With vdW-DF3-opt1, we obtain for an ultrathin sheet of nickel aluminum selenide Ni5AlSe2 (I4/mmm, tetragonal) (3 layers) a calculated band gap of 0.00 eV.
With HSE06, we obtain for the (100) facet of Nb3Al2 intermetallic (P4/mbm, tetragonal) (13.9 Å film) a calculated band gap of 0.00 eV.
Calculations on the cesium lithium selenide CsLiSe (P21/m, monoclinic) with M06-HF yield a calculated band gap of 7.07 eV.
Calculations on the (101) facet of niobium aluminum boride Nb4AlB (P4/mcc, tetragonal) (5.8 Å film) with HSE06 yield a calculated band gap of 0.00 eV.
Calculations on the (10-10) facet of hafnium platinum selenide Hf6PtSe2 (P-62m, hexagonal) (12.8 Å film) with PBEsol yield a calculated band gap of 0.00 eV.
Calculations on LaAlGe2 (P-3m1) with HSE06 yield a calculated band gap of 0.00 eV.
With HSEsol, we obtain for Ge2Sb2SeTe4 (Cm, monoclinic) a calculated band gap of 0.00 eV. When Ge2Sb2SeTe4 (alloy, R-3m) is measured, the band gap is 0.59 eV (film, FTIR reflectance and ellipsometry).
With HSE12, we obtain for the (0001) facet of VRh3 intermetallic (P63/mmc, hexagonal) (6.4 Å film) a calculated band gap of 0.00 eV.
Calculations on cubic SnTe with LAK yield a calculated band gap of 0.36 eV. In experiments on SnTe (Fm-3m), the band gap is 0.3 eV (rock-salt, 0 K, direct).
With HSE12, we obtain for the (110) surface of Zn2OS (I-42d) (7.0 Å film) a calculated band gap of 3.38 eV. Experimentally, ZnO0.5S0.5 (alloy) has a band gap of 2.6 eV (films by pulsed laser deposition and ALD).
Calculations on a (111) film of TaRh3 (about 11 Å thick, with Zn for the outermost Rh) with HSE06 yield a calculated band gap of 0.00 eV.
Calculations on Na4MoN2O2 (P-1, triclinic) with HSE06 yield a calculated band gap of 3.48 eV.